DFT results

Crystal  Symmetry  Case  lab value  Theory  Remark  Result
AsCa2N8P3  P1  -  -  r²SCAN+D4  doubtful: it includes the strain energy of another functional's geometry  CaP2N4–CaAs2N4 mixing energy (Cc endmembers as reference) 9.588 meV per atom
BNTa4  I-4m2  -  -  PBEsol  -  ΔEf -0.58 eV atom⁻¹
Mo4NbPt2Ru  P-4m2  -  -  vdW-DF-cx  -  electronic density of states near the Fermi level (within about 0.2 eV) 0.732 states/eV per atom
Mo2NiGa  F-43m  -  -  PET-OMat-S (machine-learned potential)  -  lowest zone-centre optic mode frequency (negative when imaginary) 134.6 cm^-1
Heusler FeCo2Ge  Fm-3m  -  -  PBEsol+DMFT  -  maximum dynamically screened moment of a d shell in the paramagnetic state 2.571 Bohr magnetons; highest instantaneous on-site magnetic moment of the d electrons 2.760 Bohr magnetons
As4BeGe2Zn  I-4  -0.5% [110] uniaxial strain  -  r2SCAN  -  theoretical E_gap 0.88 eV
Al2BN3  Cmc2_1  -  -  r2SCAN  -  atomic volume 8.7 Å3/atom
cubic BaTiO3  Pm-3m  -  volume = 13.14 Å³/atom (298 K, diffraction)  PBEsol  -  atomic volume 12.6 Å3/atom
AgAu6Pd  Cmmm  -  -  HSE06  -  ΔEf -0.08 eV atom⁻¹
CuPtTi  P-6m2  -  -  HSE06  -  theoretical E_gap 0.00 eV
GeNbTi  I4/mmm  -  -  PET-OMat-S (machine-learned potential)  -  bulk modulus 139 GPa
LiSbF6 (lithium antimony hexafluoride)  Fm-3m  -  -  PBEsol  without LO-TO splitting  maximum zone-center phonon frequency (no LO-TO splitting) 635 cm^-1